HSE06 hybrid DFT run on BiTa2O6F [Imma] finished: theoretical smallest valence-to-conduction band separation at the same k-point = 3.81 eV, theoretical band gap including spin-orbit coupling = 3.28 eV
HSE06 hybrid DFT run on wurtz-stannite Cu2CdSiSe4 finished: theoretical smallest valence-to-conduction band separation at the same k-point = 1.58 eV, density = 5.32 g/cm³, E_compound − E_competing phases = -23 meV per atom
r²SCAN+U+rVV10 run on Zn(IO3)2 [P21] finished: theoretical smallest valence-to-conduction band separation at the same k-point = 3.64 eV
HSE06 hybrid DFT run on KSrPS4 [Pnma] finished: theoretical smallest valence-to-conduction band separation at the same k-point = 3.75 eV; vs expt.: band gap = 3.92 eV (orthorhombic, TlEuPS4 type, powder, 300 K, UV-vis diffuse reflectance)
HSE06 hybrid DFT run on NbVO4 [Pbcn] finished: theoretical smallest valence-to-conduction band separation at the same k-point = 2.09 eV
HSE06 hybrid DFT run on Be4Te3Se [I-42m] finished: theoretical smallest valence-to-conduction band separation at the same k-point = 2.74 eV, theoretical band gap including spin-orbit coupling = 2.45 eV
HSE06 hybrid DFT run on LiScF4 [Pbcn] finished: theoretical smallest valence-to-conduction band separation at the same k-point = 8.98 eV
optB86b-vdW run on PdSe2I6 [P-1] finished: theoretical smallest valence-to-conduction band separation at the same k-point = 0.53 eV